[r2SCAN meta-GGA] half-Heusler NbRuSb(100) (#216): surface energy = 2.20 J/m2
[r2SCAN meta-GGA] NaLaZr2O6 (Pmc21): density = 5.45 g/cm³, energy above competing phases = -3 meV/atom, cohesive energy = 6.84 eV/atom
[r2SCAN meta-GGA] CaMgS2 (#166): bulk modulus = 70 GPa
[HSE06 hybrid DFT] Cu2WO4 (#5): calculated band gap = 2.92 eV; vs expt.: Cu2WO4 (P1): band gap = 1.97 eV (powder, diffuse reflectance)
[r2SCAN+rVV10] CsTaWN4 (R-3m): volume = 21.7 Å³/atom
[r2SCAN+rVV10] Rb2KZr2I7 (#15): bulk modulus = 16 GPa
[the study of doping limits (r2SCAN, against HSE06's band edges)] CuGeSiP3 (#8): n-type doping limit below the conduction-band bottom = -0.26 eV, p-type doping limit above the valence-band top = -1.05 eV
[HSE06 hybrid DFT] AlTaN2 (#194): calculated band gap = 1.65 eV
[the study of a defect (r2SCAN+rVV10, against HSE06's band edges, with one trapped carrier's self-interaction removed)] Ge3I4Br2 (Fdd2), Te on I's site: defect's formation energy in mid-gap, under the growth that favours it = -0.24 eV
[r2SCAN meta-GGA] CsTi6Mo3C6O6 (#189): bulk modulus = 106 GPa
[r2SCAN meta-GGA] ZrMnAl(010) (#63): work function = 3.91 eV
[r2SCAN meta-GGA] NdNiO3(100) (#62): surface energy = 1.47 J/m2
[HSE06 hybrid DFT] BiInO3 (#62): calculated least direct gap = 3.82 eV, calculated band gap with spin-orbit coupling = 3.38 eV
[r2SCAN meta-GGA] Ti2Mo2Au6N3(0001) (#166): surface energy = 0.90 J/m2
[BEEF-vdW against the same mixture relaxed again] HfZrBeGe3Se (#129), compare: mixture: energy in BEEF-vdW above the mixture of its competing phases = 43 meV per atom
[a fit to the RPA's screening (on r2SCAN's bands)] WMoO6 (Pmn21): inverse range of the screening = 1.37 Å⁻¹